Calculated properties

When tetragonal AgInGeS₄ (space group I-4, no. 82) is calculated with r2SCAN+rVV10, the volume is 22.9 Å³ per atom.
We ran r²SCAN on hexagonal Er₂CBi (space group P6₃/mmc, no. 194) and found that its density is 10.55 g/cm³, its energy above competing phases is 9 meV/atom and its states at Fermi level is 0.25 per eV per atom.
We ran r2SCAN+U on orthorhombic aluminum molybdate (space group Pbcn, no. 60) and found that its net magnetic moment is 0.00 μB per atom.
We ran r²SCAN on orthorhombic CsLaZnTe₃ (space group Cmcm, no. 63) and found that its formation energy is -1.38 eV per atom.
We ran HSE06 on LaAg(CO3)2 (space group C2/c) and found that its calculated band gap is 4.98 eV.
We ran r²SCAN on W2B (space group I4/mcm) (face: (0 0 1)) and found that its mean surface energy of the equilibrium shape is 3.33 J/m², its flatness of the equilibrium shape is 1.02, its elongation of the equilibrium shape is 1, its sphericity of the equilibrium shape is 0.96, its formation energy of a 5 nm particle is 0.053 eV per atom and its share of the equilibrium shape on {001} is 10 %.
We ran r²SCAN on ScAg2Ga (space group Fm-3m) and found that its volume is 17.6 Å³ per atom.
When cubic ZrRh₃B (space group Pm-3m, no. 221) is calculated with r2SCAN+rVV10, the bulk modulus is 242 GPa.
When the (111) surface of SrLaAl3O7 (space group Cmm2) is calculated with r²SCAN, the surface energy is 1.37 J/m².
We ran r²SCAN on tetragonal ThGeSe (space group I4/mmm, no. 139) and found that its net magnetic moment is 0.00 μB per atom.
We ran r2SCANh on triclinic Sr₂₄W₇AsO₄₈ (space group P-1, no. 2) and found that its formation energy is -2.90 eV per atom.
We ran r2SCAN+rVV10 on the (100) surface of Cu7Au (space group Fm-3m) and found that its surface energy is 1.88 J/m².
When Nb3Pt (space group Fm-3m) is calculated with r²SCAN, the volume is 17.1 Å³ per atom. Measurements on Nb3Pt (Pm-3n) find a volume of 17.16 Å³/atom (diffraction).
When the (10-12) surface of YPt2Al (space group P63/mmc) is calculated with r²SCAN, the work function is 3.91 eV.
We ran r2SCAN+U on rhombohedral BaNi₄O₈ (space group R-3m, no. 166) and found that its largest atomic moment is 1.67 μB, its magnetisation is 0.00 T and its lead of parallel spins over the best other order is -2 meV per magnetic atom.
When the tetragonal Ba₉In₄ (310) surface (space group I4/m, no. 87) is calculated with r²SCAN, the work function is 2.20 eV.